rock-salt BN by WC => VRH shear modulus G 345.1 GPa, aggregate Young's modulus Y (VRH) 796.6 GPa, C11 566.9 GPa, C12 292.7 GPa, C44 628.4 GPa [expt.: BN (cubic, F-43m): shear modulus 405 GPa (polycrystal, 298 K); BN (α, P63/mmc): Young's modulus 33.73 GPa (ceramic, 298 K, hot-pressed, perpendicular to pressing direction)]
Hf2TiS6, sheet, -1.5% biaxial strain in its plane by PBE => IP 6.29 eV
Ge₂N₂O in Cmc2₁, +1.6% equibiaxial strain in (001) by PBE => volume per atom 14.8 Å³/atom [expt.: unstrained Ge2N2O (Cmc21): volume 13.68 Å³/atom (diffraction)]
GaB5N3P3 in P3m1 by r²SCAN (remark: doubtful: the gap is so narrow that the bands may be crossed or inverted) => calculated Eg^dir 0.075 eV
Zr₂CN in Fd3̄m by PBE => D(E) averaged from about 0.4 eV below to about 0.4 eV above EF 0.257 states/eV per atom, ΔE vs. R3̄m order 0.064 meV per atom
HfTiO₄ in P2₁2₁2, -3% equibiaxial strain in (001) by PBE => lattice constant a 4.590 Å, length of lattice vector b 4.961 Å, lattice constant c 5.863 Å, theoretical density 7.223 g/cm³, mean nearest-neighbour distance 1.945 Å, shortest O–neighbor distance in the first coordination shell 1.885 Å [expt.: unstrained HfTiO4 (Pbcn): density 7.21 g/cm³]
SrCaZr₂O₆ in P4/mmm by rigid-ion Morse (force field) => VRH shear modulus G 98.66 GPa, aggregate Young's modulus Y (VRH) 251.0 GPa, C11 415.0 GPa, C12 68.60 GPa, C13 67.56 GPa, C33 415.5 GPa
InAuO in Cmme, 6 GPa by PBE+D3(BJ) => volume per atom 18.0 Å³/atom
L10 AuAg, -0.5% equibiaxial strain in (100) by PBEsol => volume per atom 16.8 Å³/atom
AuTe₂Cl in Cmcm, 1 GPa by PBE => volume per atom 27.4 Å³/atom [expt.: AuTe2Cl (Cmcm) at ambient pressure: volume 26.16 Å³/atom (diffraction)]
MoN in P6₃/mmc, uniaxially strained by -4.5% along [0001], zero transverse strain by PBE => D(E) averaged from about 0.2 eV below to about 0.2 eV above EF 0.382 states/eV per atom, applied uniaxial stress (σ > 0 for tension) -38.37 GPa
Sr₂VPtO₆ in P4/mmm by PBE (remark: doubtful) => D(E) averaged from about 0.2 eV below to about 0.2 eV above EF 0.170 states/eV per atom, spin polarization near the Fermi level 10.51 %, largest local magnetic moment (spin contribution) 0.185 μB
Ti₂IrPdSi₄ in Pm, +1.5% equibiaxial strain in (001) by r²SCAN => volume per atom 14.6 Å³/atom
Hf₂ZrNb₂N₅ in Immm, +2.25% equibiaxial strain in (001), other strain components zero by PET-OMAD-S (machine-learned potential) => strain energy 20.23 meV per atom, mean in-plane stress (negative in compression) 12.54 GPa
trigonal BaSi₂, strained +4.5% in shear between [112̄0] and [0001] by WC => D(E) averaged from about 0.2 eV below to about 0.2 eV above EF 0.373 states/eV per atom, strain energy 8.310 meV per atom, tangential stress 2.386 GPa
Mg₄IBr₇ in Cm by AM05 (remark: doubtful) => harmonic average of the effective mass of holes over crystal directions 1.123 m₀
antifluorite Rb₂Se by GW (G₀W₀@PBE) => calculated E_gap 3.42 eV
Mg₂CdZnO₄ in P4/mmm, +3% equibiaxial strain in (001) by PBEsol => strain component in the direction normal to (001) -2.458 %
LiPb₂ReO₆ in Fm3̄m by PBEsol => volume per atom 12.3 Å³/atom
K₂SnGeCl₆ in P4/mmm, 4 GPa by PBEsol => volume per atom 27.0 Å³/atom
CuAl2-type CrSb₂, FM state by PBE => ΔHf 0.15 eV/atom
Ag₂CuSn in Pmm2, -1.6% equibiaxial strain in (001) by PBEsol => volume per atom 16.7 Å³/atom
Ba₂Sb in I4/mmm by PBEsol => D(E) averaged from about 0.2 eV below to about 0.2 eV above EF 0.613 states/eV per atom
Au₂CuSn₃ in P6₃/mcm, +3% equibiaxial strain in (0001), other strain components zero by r²SCAN => D(E) averaged from about 0.4 eV below to about 0.4 eV above EF 0.355 states/eV per atom